r2SCAN meta-GGA gives BeTm2O4 [Pnma, orthorhombic] a density of 7.90 g/cm³ and an energy above competing phases of 35 meV/atom.
r2SCAN+rVV10 predicts that HfInCuS3 [Cmcm, orthorhombic] has a shear modulus of 29 GPa and a Young's modulus of 73 GPa.
r2SCAN+rVV10 predicts that β-TeO2 [Pbca] has a bulk modulus of 38 GPa. In the lab, it shows a bulk modulus of 51.3 GPa (orthorhombic).
r2SCAN meta-GGA gives the (111) surface of PtRhGe2 [Pmn21, orthorhombic] a surface energy of 1.58 J/m².
r2SCAN, against HSE06's band edges predicts that a B_Si center in SnBaSi5N8 [Pmn21, orthorhombic] has a defect's acceptor level, above the valence-band top of 0.72 eV and a defect's deepest level, from the nearer band edge of 0.72 eV.
r2SCAN+rVV10 gives MnSO7Se [P-3, trigonal] a formation energy of -1.34 eV per atom.
r2SCAN+U predicts that Ti6V8O28BP [P1, triclinic] has a magnetic moment of 0.00 μB per atom.
r2SCAN meta-GGA gives olivine-type Al2BeO4 a formation energy of -3.24 eV per atom. Measurements on it find a formation enthalpy of -3.407 eV/atom (298 K, Kubaschewski's thermochemical tables).